First-principles data

| Formula | Symmetry | Case | Method | Result | measured |
|---|---|---|---|---|---|
| (11-20) rhombohedral In4AlP2As3 surface | R3m | 8.5 Å thick layer | r2SCAN | valence band maximum below the vacuum level 5.37 eV | - |
| monoclinic PdTiMoS6 | Cm | 2D slab, layer number N = 1 | PBE+D3(BJ) | cleavage energy E_cl 0.58 J m⁻² | - |
| (0 1 0) monoclinic Ga2Al3Sb5 surface | Cm | 8.8 Å thick layer | PET-OMat-S (machine-learned potential) | specific surface energy 0.51 J m⁻² | - |
| Ag2Se | P212121 | (100) surface, 9.0 Å film | PBEsol | valence band maximum below the vacuum level 5.27 eV | - |
| monoclinic LaYGeO5 | Pc | neutral H_i, 32-site supercell, all Δμ = 0 relative to the elemental phases | PET-OMat-S (machine-learned potential) | defect formation enthalpy ΔH_f 1.04 eV | - |
| (11-20) wurtzite cadmium selenide surface | P6_3mc | 6.4 Å thick layer | LDA | valence band maximum below the vacuum level 6.04 eV | CdSe (P63mc): ionisation energy 6.62 eV (photoemission) |
| monoclinic Ta3Nb2C5 | C2/m | neutral Ta_Nb, 30-atom simulation cell | PBEsol | mean outward NN displacement Δr around the defect -0.012 Å; maximum host-atom displacement 0.013 Å | - |
| β-indium monoselenide | P6_3/mmc | - | PBE+D3(BJ) | a 4.018 Å; lattice parameter c 16.82 Å | a = 4, c = 16.62 Å (powder, X-ray diffraction) |
| rhombohedral Sc2O3 (scandia) | R-3c | (0001) slab, 4.7 Å thick layer | revPBE | electron affinity χ 0.87 eV | - |
| rhombohedral Si5P6O25 | R-3 | neutral Vac_Si (site 3 of 3), 36-atom simulation cell | r2SCAN | net spin magnetic moment per cell 4 Bohr magnetons; largest local magnetic moment (spin contribution) 0.664 Bohr magnetons | - |
| Al2PAs | R3m | (11-20) surface, 5.9 Å film | MACE-MPA-0 (machine-learned potential) | specific surface energy 0.71 J m⁻² | - |
| orthorhombic MoReS2Te2 | Imm2 | - | r2SCAN | electronic DOS in a window of about ±0.4 eV centered on the Fermi energy 0.408 states/eV per atom | - |